Calculated properties

We ran PBEsol on a neutral Br-site vacancy in Ca₃SbBr₃ (Pm3̄m, cubic) (28-atom host supercell) and found that its mean radial displacement of the defect's first coordination shell (positive outward) is 0.028 Å and its maximum atomic displacement in the host lattice is 0.028 Å.
When a neutral Ta-on-Hf antisite (site 2 of 3) in Hf5Ta2C7 (P-1) (28-atom cell, from the pure elements) is calculated with r2SCAN, the formation enthalpy is 0.82 eV.
We ran HSE06 on V substituting for Cr in SrCrO4 (I41/a) (25% V) and found that its computed width of the largest electronic gap close to EF is 2.933 eV, its computed E_LUMO − E_HOMO is 0.828 eV, its net spin magnetic moment per cell is 1 μB and its largest on-site spin moment is 0.255 μB. Experimentally, undoped SrCrO4 (P21/c) has a band gap of 2.44 eV (powder, UV-visible diffuse reflectance).
We ran rMS-RPBEl on 4Hb-tantalum disulfide (P6₃/mmc, hexagonal) and found that its electronic density of states near the Fermi level (within about 0.4 eV) is 0.511 states/eV per atom.
We ran HSE06 on the ordered Hf₂Ge₀.₅Si₀.₅ (101) surface (P4/mcc, tetragonal) (film thickness 8.1 Å) (remark: doubtful: it includes the strain energy of another functional's geometry) and found that its E_surf is 2.27 J m⁻².
When a film with its surfaces parallel to the (101̄1) planes of CoNi₂Al₂ (around 9 Å in thickness, indices relative to the ordered structure's axes) is calculated with HSE12s, the electronic density of states near the Fermi level (within about 0.2 eV) is 0.190 states/eV per atom and the largest on-site spin moment is 1.804 μB.
We ran OFR2 on Pt substituting for Ti in TiAu2 (I4/mmm) (1 in 9) and found that its electronic density of states near the Fermi level (within about 0.4 eV) is 0.656 states/eV per atom, its spin polarization P close to the Fermi level is 19.27 %, its net spin magnetic moment per cell is 2.913 μB and its largest on-site spin moment is 0.497 μB.
We ran r2SCAN on Mn substituting for Ir in Nb3Ir (Pm-3n) (1 in 8) and found that its electronic density of states near the Fermi level (within about 0.4 eV) is 0.650 states/eV per atom.
When an ultrathin sheet of ordered Sn₀.₅Ge₀.₅Se (P2₁/m, monoclinic) (layer count 2) is calculated with vdW-DF-C09, the valence band maximum below the vacuum level is 4.74 eV.
When a neutral N vacancy in K2NiPbN6O12 (Fm-3) (44-atom cell) is calculated with r2SCAN, the net spin magnetic moment per cell is 5 μB and the largest on-site spin moment is 1.525 μB.
We ran r2SCAN on the HfTaC₂ (110) surface (P4/nmm, tetragonal) (film thickness 11.3 Å) and found that its E_surf is 1.67 J m⁻².
We ran PET-OMAD-S (machine-learned potential) on the CaLa₄Au₅ (110) surface (P4/mmm, tetragonal) (film thickness 10.4 Å) and found that its E_surf is 0.67 J m⁻².
When a C atom occupying a N lattice site (3-fold site) in BaHf₃N₄ (P6₃/mmc, hexagonal) (substitution level 1/24) is calculated with HSE06 (remark: doubtful: it includes the strain energy of another functional's geometry), the energy of substitution is 2.26 eV.
We ran MACE-MPA-0 (machine-learned potential) on the In₃As₂Sb (110) surface (Cmc2₁, orthorhombic) (film thickness 8.6 Å) and found that its E_surf is 0.39 J m⁻².
We ran PBEsol on a neutral Cu vacancy (site 1 of 2) in YbCu2 (P63/mmc) (36-atom cell, Yb-rich) and found that its formation enthalpy is 1.02 eV.
When a neutral Ga-site vacancy in In₂GaAlN₄ (P4̄2m, tetragonal) (32-atom host supercell) is calculated with SOGGA, the net spin magnetic moment per cell is 3.001 μB and the largest on-site spin moment is 0.393 μB.
When the (101) surface of RhNi4Al5 (P4/mmm) (8.5 Å film) is calculated with SG4 (remark: doubtful: it includes the strain energy of another functional's geometry), the E_surf is 2.57 J m⁻².
When the (100) surface of MnCo4Ni4 (I4/mmm) (11.1 Å film) is calculated with HSE06, the electronic density of states near the Fermi level (within about 0.2 eV) is 0.227 states/eV per atom, the spin polarization P close to the Fermi level is -1.69 % and the largest on-site spin moment is 3.834 μB.
When WPd₂Pt₆ (Immm, orthorhombic) is calculated with PBEsol, the formation energy from the elements is -0.21 eV per atom.
We ran PBEsol on a neutral Ir-site vacancy in Mg₃Y₄Ir (P4/mmm, tetragonal) (32-atom host supercell) and found that its electronic density of states near the Fermi level (within about 0.4 eV) is 0.904 states/eV per atom.
We ran r2SCAN+SOC on the hexagonal Laves phase YRu₂ (101̄0) surface (film thickness 9.0 Å) and found that its electronic density of states near the Fermi level (within about 0.2 eV) is 1.215 states/eV per atom.
When Se substituting for Zn in spinel ZnGa2O4 (Fd-3m) (12.5% Se) is calculated with HSE06, the unit-cell edge length a is 8.385 Å, the avg. dopant–NN distance (4 neighbors) is 2.179 Å and the relative change in volume per atom is 1.759 %.
When a Pb atom occupying a Ge lattice site in wurtz-stannite Ag₂CdGeS₄ (substitution level 1/4) is calculated with optB88-vdW (remark: doubtful: it includes the strain energy of another functional's geometry), the energy of substitution is 1.12 eV.
When the (010) surface of NaO3 (Imm2) (16.2 Å film) is calculated with rev-vdW-DF2 (remark: doubtful: it includes the strain energy of another functional's geometry), the E_surf is 0.63 J m⁻².